First-principles data

| compound | symmetry | case | theory | remark | calculated E_gap [eV] | observed |
|---|---|---|---|---|---|---|
| ZnCd2MgO4 | Pm | +3% axial strain in the [001] direction | GGA-PBEsol | - | 0.5 | - |
| Rb2TeI6 (rubidium hexaiodotellurate) | Fm-3m | - | PBE0@PBE | - | 2.5 | Rb2TeI6 (P4/mnc): optical gap 1.46 eV (300 K, diffuse reflectance) |
| WTiO4 | Pmn21 | at 2 GPa | r²SCAN | - | 0.0 | - |
| BiCu4Li2AsO8 | P4mm | - | PBE+U | - | 0.0 | - |
| SnSi7 | P-43m | (001) biaxial strain, ε∥ = +1%, ε⊥ = 0 | HSE | - | 0.8 | - |
| Hf2LaKO6 | Amm2 | P = 8 GPa | GGA-PBE | - | 3.5 | - |
| W2SeTe3 | P3m1 | - | GW (G₀W₀@PBE) | - | 1.0 | - |
| GeSnO3 | Amm2 | P = 2.5 GPa | HSEsol | - | 2.5 | - |
| Hg6S5Se | P-4m2 | on the lattice of Cd6S5Se | HSE06+D3(BJ) | - | 0.3 | - |
| SiO2 | Pna21 | +1.6% uniaxial strain along [001] | HSE06@PBE | - | 7.5 | unstrained SiO2 (hexagonal, P3121): band gap 8.9 eV (direct) |
| TiGeC2 | P3m1 | at the lattice parameters of TiSiC2 | GGA-PBEsol | - | 1.4 | - |
| orthorhombic tin(II) selenide | Pnma | (100) biaxial strain, ε∥ = +2.4%, ε⊥ = 0 | PBE0@PBE | doubtful: the step to a band edge, which was taken from another method's bands, may not hold here | 1.8 | unstrained SnSe (orthorhombic, Pnma): band gap 0.9 eV |
| Cu2O (dicopper oxide) | Pn-3m | - | HSEsol | - | 2.1 | band gap 2.17 eV (cubic, 298 K) |
| ZrS2 (zirconium(IV) sulfide) | P4_2/nmc | - | SCAN | - | 1.1 | ZrS2 (phase not stated): band gap 1.7 eV (bulk) |
| Mg2SnSiAs4 | I-4 | -1% biaxial strain in the (110) plane | HSE | - | 1.9 | - |
| Al2GaN3 | Cm | ordering with Cm symmetry, 44% of pairs unlike | PBE+D3 | - | 3.2 | Al2GaN3 (alloy, P63mc): band gap 4.87 eV (film, optical transmittance and reflectance) |